KFeC6O6N3·4H2O (P2/c): calculated and measured properties

Volume
- calculated, r2SCAN+rVV10: 10.09 Å³/atom
- calculated, r2SCAN+U+rVV10: 10.21 Å³/atom
- measured: 10.66 Å³/atom (110 K, diffraction)